MS1 predicts that Ti2Cu3Ag (P-6m2) has a volume of 13.9 Å³/atom.

PET-OMat-S (machine-learned potential) predicts that Ba3BrCl5 (Amm2) has a volume of 32.1 Å³/atom.

GGA-PBEsol gives Mg4SnGeO8 (P3m1) a volume of 11.6 Å³/atom.

BEEF-vdW predicts that TaRu7 (P-6m2) has a volume of 14.5 Å³/atom.

SevenNet-0 (machine-learned potential) predicts that NbGa (Cmcm) (-1.5% biaxial strain in the (010) plane) has a volume of 16.5 Å³/atom.

LDA predicts that PbTiS2Se2 (P3m1) has a volume of 21.6 Å³/atom.

r2SCAN50 gives SrIn2SnO6 (R3) a volume of 13.1 Å³/atom.

Measurements on Cs2HfI6 (Fm-3m) find a volume of 43.46 Å³/atom (diffraction). LDA predicts that Cs2HfI6 (caesium hafnium iodide) (Fm-3m) has a volume of 39.6 Å³/atom.